With DFT-PBEsol, we obtain for orthorhombic TaMoN₂ [Imm2] a volume of 10.3 Å³/atom.
With GFN1-xTB (tight binding), we obtain for monoclinic ordered NbWS₂.₅Te₀.₅Se [Pm] (remark: doubtful: it relaxed to a cell whose proportions differ from the given one's by over 8%) a volume of 17.3 Å³/atom.
Calculations on tetragonal NaZnAs [P4/nmm] with SevenNet-l3i5 (machine-learned potential) yield a volume of 20.9 Å³/atom.
When unstrained MoCo2B4 (Immm) is measured, the volume is 8.34 Å³/atom (diffraction). Calculations on MoCo2B4 [Immm] (+1.5% biaxial strain in the (010) plane) with DFT-PBEsol yield a volume of 8.2 Å³/atom.
With PET-MAD-S 1.6 (machine-learned potential), we obtain for Lu2AgTl [Fm-3m] (at 3 GPa) a volume of 22.7 Å³/atom.
With DFT-PBE, we obtain for monoclinic PtPd₂RuSi₄ [Pm] a volume of 14.7 Å³/atom.
Calculations on tetragonal ordered Sc₀.₅Al₀.₅N [P4/mmm] (under 6 GPa) with SevenNet-0 (machine-learned potential) yield a volume of 9.9 Å³/atom.
In the lab, Na2SiO3 (Cmc21) shows a volume of 12.58 Å³/atom (diffraction). Calculations on orthorhombic sodium metasilicate [Cmc2₁] with DFT-PBE yield a volume of 13.3 Å³/atom.
Calculations on trigonal ScBiAl₂O₆ [P3̄m1] with DFT-PBE yield a volume of 11.9 Å³/atom.
Calculations on BiSb3Te6 [Cm] (+1.2% biaxial strain in the (100) plane) with PBE+D3(BJ) yield a volume of 32.4 Å³/atom.
Calculations on monoclinic NiCuAl₂ [P2/m] (ε_biax = +0.5% in the (001) plane) with EAM (force field) (remark: doubtful: it relaxed to a cell whose proportions differ from the given one's by over 8%) yield a volume of 14.3 Å³/atom.
With DFT-PBEsol, we obtain for orthorhombic LaNiGa₂ [Cmmm] (under 3 GPa) a volume of 18.6 Å³/atom.